YCuTe₂ (P2/m); HSE06+D3; magnetic moment 0.00 μB per atom
Sr₂Mg(BO₃)₂ (C2/m); DFT-r2SCAN; conduction-band density of states effective mass 0.70 m₀; electron effective mass in the lightest direction 0.44 m₀; electron effective mass in the heaviest direction 0.96 m₀; vertical energy gap from the conduction band edge to the next band up 0.38 eV; density of states effective mass of holes mdh 3.76 m₀; hole effective mass in the lightest direction 1.01 m₀
CsKNaPO₄ (P2₁/m), temperature: 300; Boltzmann equation in PET-MAD, on a structure that the potential relaxed and DFT didn't; relative coherence contribution to the lattice thermal conductivity at room temperature (BTE, machine-learned potential) 23 %; relative weight of the four-phonon channel in the scattering of phonons that carry heat, from MLIP-based Boltzmann transport at room temperature 15 %; phonon MFP at 50% of cumulative κL at room temperature from the Boltzmann transport equation with an MLIP 8.3 nm
BaHfTeSe₂ (Pnma); r2SCAN+rVV10 (remark: without LO-TO splitting); top zone-centre optical mode 245 cm⁻¹
Nb4Ni4Si7 (I4/mmm); DFT-r2SCAN; density 6.80 g/cm³; energy relative to competing phases -9 meV atom⁻¹; cohesive energy 5.79 eV per atom; density of states at the Fermi energy 0.43 per eV per atom
Ba₂GaSn (Amm2); DFT-r2SCAN; computed bandgap energy 0.00 eV
Ga(NH2)F2 (Imm2); DFT-r2SCAN; ε∞ (r2SCAN) 2.36
Ac₃GaO₆ (Cmc2₁); DFT-r2SCAN; conduction-band density of states effective mass 0.39 m₀; electron effective mass in the lightest direction 0.38 m₀; electron effective mass in the heaviest direction 0.40 m₀; vertical energy gap from the conduction band edge to the next band up 1.45 eV; density of states effective mass of holes mdh 8.27 m₀; hole effective mass in the lightest direction 2.23 m₀
MoAs₂Te₂ (P3m1); DFT-r2SCAN; density 6.02 g/cm³; energy relative to competing phases 0 meV atom⁻¹; cohesive energy 3.36 eV per atom
TaCoP (Pnma); DFT-r2SCAN; formation energy -0.80 eV per atom
BiAlB₂S₆ (P1); r2SCAN+rVV10; formation energy -0.59 eV per atom
Ca₃Hg₂ (P4/mbm); isotropic Eliashberg theory in r2SCAN; isotropic Eliashberg Tc (r2SCAN) 0.0 K
NbNBr₂ (P2₁/m); r2SCAN+rVV10; volume per atom 23.1 A^3/atom
Rb2NaBiF6 (Fm-3m); DFT-r2SCAN; conduction-band density of states effective mass 6.83 m₀; electron effective mass in the lightest direction 1.77 m₀; electron effective mass in the heaviest direction 1.77 m₀; vertical energy gap from the conduction band edge to the next band up 0.74 eV; density of states effective mass of holes mdh 17.32 m₀; hole effective mass in the lightest direction 6.45 m₀
antiperovskite La₃InN (Pm-3m); phonons alone in r2SCAN, at 300 K; r2SCAN electron mean free path at room temperature 6.8 nm
Zr4C3O (Pm-3m); DFT-r2SCAN; volume per atom 12.8 A^3/atom
Sr3Pb5TeBr14 (Imm2); DFT-r2SCAN; magnetic moment 0.00 μB per atom
Mn₂PbAs₂ (P-3m1); r2SCAN+rVV10; volume per atom 22.4 A^3/atom
copper(II) telluride (CuTe) (R-3m); r2SCAN+rVV10; formation energy -0.06 eV per atom; vs lab value: CuTe (Pmmn): formation enthalpy -23.19 kJ/mol (powder, 298 K, high-speed emf)
InGaS₃ (P-3m1); r2SCAN+rVV10; density 4.17 g/cm³; energy relative to competing phases 36 meV atom⁻¹; cohesive energy 3.75 eV per atom
HfNbCS₂ (P3m1); optB86b-vdW; formation energy -1.13 eV per atom
PbAs2O6 (P-31m); DFT-r2SCAN; high-frequency dielectric constant 4.12; min ω_opt(Γ) 82 cm⁻¹; highest zone-centre phonon wavenumber with the longitudinal-optical (LO) correction 756 cm⁻¹
Ta₂O₄ICl (Amm2); DFT-HSE06; computed bandgap energy 1.50 eV
SrAlSiF (P3m1); DFT-r2SCAN; volume per atom 20.5 A^3/atom
Mg₃MoO₆ (R3), gap: HSE06, wavelength: 589, thickness: 500; r2SCAN with independent particles and HSE06's gap, at long wavelengths; zero-frequency IPA refractive index n(0) 2.12; IPA birefringence Δn(0) in the static limit 0.031
Mg₅Cd₃Ta₄O₁₈ (P3); r2SCAN+rVV10; magnetic moment 0.00 μB per atom
CdBi₂Se (P6₃/mmc); r2SCAN+rVV10; magnetic moment 0.00 μB per atom
GaAlO₃ (R-3); DFT-HSE06; computed direct gap Eg^dir 6.22 eV; density 5.32 g/cm³; energy relative to competing phases 18 meV atom⁻¹; vs lab value: GaAlO3 (alloy, R-3c): band gap 6.45 eV (film, XPS energy-loss onset)
NH₄Cl₃ (R3m); DFT-r2SCAN; formation energy -0.51 eV per atom
niobium monoarsenide (NbAs) (P-6m2); DFT-r2SCAN; magnetic moment 0.00 μB per atom
ZnIn₂GeO₆ (R3); DFT-r2SCAN; density 6.92 g/cm³; cohesive energy 4.47 eV per atom
GeBrCl₄ (P-3); DFT-r2SCAN; conduction-band density of states effective mass 5.08 m₀; lowest eigenvalue of the electron effective-mass tensor at the r2SCAN level 0.25 m₀; vertical energy gap from the conduction band edge to the next band up 2.18 eV; density of states effective mass of holes mdh 13.88 m₀; hole effective mass in the lightest direction 2.21 m₀; energy separation between the highest and second-highest valence bands at the VBM k-point 0.02 eV